Simulation summary

Cs2SrI4 in Pbca by DFT (r2SCAN) => net magnetic moment μ 0.00 μ_B/atom
cubic PdGaSn in F-43m, (111) face by DFT (r2SCAN) => specific surface energy 0.78 J/m^2
ZnHfO3 in R3c by hybrid DFT (HSE06) => cell volume per atom 11.6 A^3/atom
NaBaScWO6 in F-43m by TASK => calculated Eg,dir^TASK − Eg,fund^TASK 0.02 eV
triclinic Si2As2H7 in P-1, neutral v(Si), Si-rich by DFT (r2SCAN) => formation energy 0.22 eV
orthorhombic BaPr2Lu2O7 in Cmc21, (100) face, against: Si by r2SCAN+rVV10 (remark: from the mean of two faces 0.5 eV apart; 4f levels left out) => semi-local DFT ionization potential (IP) 3.80 eV, electron affinity at the semilocal level -0.42 eV
tetragonal TiSnO3 by r2SCAN+rVV10 => ΔEf -2.52 eV/atom
monoclinic FeAl(PO4)2 in C2 by r2SCAN+U => B0 11 GPa
Ac3Mg3Ni2Zn in P-62m by DFT-PBEsol => net magnetic moment μ 0.00 μ_B/atom
rhombohedral Sr3Nb2O8 in R-3m by hybrid DFT (HSE06) => calculated band gap 5.86 eV
9R-SiC in R3m by a calculation of effective masses (r2SCAN on HSE06's structure, without spin-orbit coupling) => energy separation between the CBM and the opposite-spin conduction band edge 0.00 eV, energy separation to the next conduction band at the CBM 1.21 eV, minimum splitting between the top two valence bands near the VBM 0.00 eV, minimum eigenvalue of the hole effective-mass tensor 0.97 m₀, hole effective mass in the heaviest direction 1.44 m₀, magnitude of the exchange splitting of the valence band edge 0.00 eV [measured: SiC (6H, P63mc): hole mass 1 m_e (single overall value)]
Ni9GeIr4Te25 in P3 by DFT (r2SCAN) => B0 38 GPa
orthorhombic TbFeAl2 in Cmcm, (170) face by DFT (r2SCAN) => vacuum work function 3.27 eV
Li4AgGaAs2Se in Cccm by hybrid DFT (HSE06) => calculated band gap 1.48 eV
SnGe9 in P-1 by hybrid DFT (HSE06) => calculated band gap 0.59 eV [measured: Ge0.9Sn0.1 (alloy, Fd-3m): smallest direct gap 0.53 eV (film, 59 nm, 82 K, photovoltage spectroscopy)]
tetragonal CaGa2Te4 in I-4 by DFT (r2SCAN) => cell volume per atom 34.3 A^3/atom